Simulation summary

Mg₁₅AlTe₈Se₈ in Cm | HSEsol | calculated E_gap with SO coupling: 2.14 eV | energy relative to competing phases: 64 meV/atom
CaSb₂Te₄ in R3̄m, neutral Sb monovacancy (V_Sb), Sb-rich | r²SCAN+rVV10 | formation enthalpy: 1.5 eV
Li₂Pd₃Be₂ (001) surface in I4/mmm | r2SCAN | electron work function: 2.5 eV
SnSiO₃ in P2/c | r2SCAN | formation energy from the elements: -2.3 eV atom⁻¹
SnSi2O6 in C2 | r2SCAN | calculated density: 3.56 g/cm3 | energy relative to competing phases: 147 meV/atom | cohesive energy (E_coh): 5.78 eV atom⁻¹
Y₂Pd₆B (0001) surface in R3̄m | r2SCAN | electron work function: 4.3 eV
vasilite (Pd₁₆S₇) | r2SCAN | shear modulus G: 35 GPa | tensile modulus: 97 GPa
AgCu₂SbS₄ in I4̄ | HSE06 | formation energy from the elements: -0.3 eV atom⁻¹
GaS (gallium(II) sulfide) in Pnnm | r2SCAN | average volume per atom: 23 A^3/atom [experiment: GaS (P63/mmc): volume 21.57 Å³/atom (diffraction)]
CuCd2InSe4 in Cm, (31-3) surface | r²SCAN+rVV10 | surface formation energy: 0.5 J/m^2
NaMnW₂O₈ in P1̄ | r2SCAN | OER overpotential: 0.50 V | reaction free energy of the OH* → O* step: 1.73 eV | ΔG(*OH): 1.11 eV | absolute deviation of ΔG_O − ΔG_OH from 1.6 eV: 0.13 eV
Cs₂Ba₂SrO₄ in R3̄m | r²SCAN+rVV10 | shear modulus G: 16 GPa | tensile modulus: 42 GPa